First-principles data

| formula | space group | case | theory | result | experiment |
|---|---|---|---|---|---|
| HgTeS3 | Pnma, no. 62 | - | r2SCAN+rVV10 | O2 mass uptake (step 1) 13.2 % | - |
| KPtF3 | Pm-3m | - | r2SCAN | crystallographic density D_x 5.90 g/cc; E_hull (compound itself excluded from the hull) 361 meV per atom; cohesive energy (E_coh) 3.62 eV/atom | - |
| Cs2KMnF6 | I4/mmm, no. 139 | - | PBE | cell volume per atom 19.5 Å^3/atom | - |
| K2TcH9 | R32, no. 155 | - | r2SCAN | magnetic moment 0.00 Bohr magnetons per atom | - |
| MgZn2As2 | P-3m1, no. 164 | - | HSE06 | computed E_g^dir 1.60 eV | - |
| α-quartz silicon dioxide | P3_221, no. 154 | - | AFQMC on cohesion (against r2SCAN) | AFQMC correction to the cohesive energy 0.00 eV/atom | - |
| Y4Ni4Si7 | Cmcm, no. 63 | - | r2SCAN | electronic density of states at the Fermi level N(E_F) 0.408 per eV per atom | - |
| Mg5SiAs2 | I-4m2, no. 119 | - | r2SCAN+rVV10 | computed band gap E_g 1.02 eV | - |
| Hf5WOs4 | P4/mmm, no. 123 | - | PBE | cell volume per atom 17.6 Å^3/atom | - |
| Cu2AlBS4 | Pmn2_1, no. 31 | - | r2SCAN+rVV10 | ΔE_f -0.69 eV/atom | - |
| BaCa2Br6 | P-31m, no. 162 | - | r2SCAN+rVV10 | crystallographic density D_x 3.57 g/cc; E_hull (compound itself excluded from the hull) 38 meV per atom; cohesive energy (E_coh) 4.06 eV/atom | - |
| K4Cd2SnAs4 | I-42m | - | r2SCAN | elastic shear modulus 12 GPa; elastic modulus 31 GPa | - |
| Ta2VO6 | P4_2/mnm, no. 136 | - | r2SCAN+U | cell volume per atom 11.6 Å^3/atom | volume 11.05 Å³/atom (diffraction) |
| Th2BC2 | I4/mmm, no. 139 | spin-unpolarized | r2SCAN | crystallographic density D_x 10.34 g/cc; cohesive energy (E_coh) 7.11 eV/atom; electronic density of states at the Fermi level N(E_F) 0.401 per eV per atom | - |
| AgMgN | Fddd, no. 70 | - | r2SCAN+rVV10 | cell volume per atom 13.2 Å^3/atom | - |
| MnFePt2 | Pmmm, no. 47 | - | PBE | crystallographic density D_x 14.58 g/cc; E_hull (compound itself excluded from the hull) 15 meV per atom; cohesive energy (E_coh) 5.31 eV/atom; electronic density of states at the Fermi level N(E_F) 0.54 per eV per atom | - |
| Ba2FeInO5 | Imma | - | r2SCAN+U | cell volume per atom 15.9 Å^3/atom | - |
| Ag3Hf2F14 | C2/m | - | r2SCAN | cell volume per atom 15.0 Å^3/atom | volume 14.76 Å³/atom (diffraction) |
| LiUF6 | R-3, no. 148 | - | r2SCAN+rVV10 | cell volume per atom 13.2 Å^3/atom | - |
| Ba2CoMnO6 | P2/c, no. 13 | - | r2SCAN+U | cell volume per atom 13.5 Å^3/atom | - |
| BiAu3S3 | R3c, no. 161 | - | r2SCAN+D4 | magnetic moment 0.00 Bohr magnetons per atom | - |
| KSiO2(OH) | P2_1, no. 4 | - | HSE06 | computed E_g^dir 6.61 eV | - |
| Ti3PbH | Pm-3m | - | PBEsol | crystallographic density D_x 8.09 g/cc; electronic density of states at the Fermi level N(E_F) 1.28 per eV per atom | - |
| Cu3MnO5 | P-1, no. 2 | - | r2SCAN | ΔE_f -1.01 eV/atom | - |
| TlOCl | Pmmn | - | vdW-DF3-opt2 | cell volume per atom 21.3 Å^3/atom | - |
| LiAlVF6 | P-31c, no. 163 | - | r2SCAN+U | energy of the lowest non-ferromagnetic order relative to the ferromagnetic state -1 meV per magnetic atom | - |
| Ra2CoMoO6 | Fm-3m, no. 225 | - | PBEsol+DMFT at 600 K, paramagnetic | maximum instantaneous local moment along a single axis (DMFT) 2.90 μB; largest long-lived local moment along one axis in paramagnetic DMFT 2.9 μB; PM-phase electronic gap within DMFT 1.9 eV | - |
| Al3RhO6 | P-1 | - | r2SCAN+rVV10 | ΔE_f -2.71 eV/atom | - |
| NbMo2F9 | P-3m1, no. 164 | - | r2SCAN+U | crystallographic density D_x 3.60 g/cc; E_hull (compound itself excluded from the hull) 94 meV per atom | - |
| Mg2GeO4 (magnesium orthogermanate) | Fd-3m, no. 227 | - | G0W0 with the Bethe-Salpeter equation (from r2SCAN) | computed optical gap E_opt from G_0W_0 plus the Bethe-Salpeter equation 6.12 eV; lowest direct excitonic transition energy from G₀W₀ and the Bethe–Salpeter equation 6.12 eV; computed excitonic binding energy entering the optical bandgap 0.45 eV | Mg2GeO4 (spinel, Fd-3m): optical gap 5.1 eV (film, spectroscopic ellipsometry) |
| LiGaSi2O6 | C2 | temperature: 800 | PET-MAD, by classical dynamics at 300 K | linear CTE at 300 K (MD, universal potential) 0.0 ppm/°C | - |
| RhPtGe | Pnma, no. 62 | - | r2SCAN | compression modulus 205 GPa | - |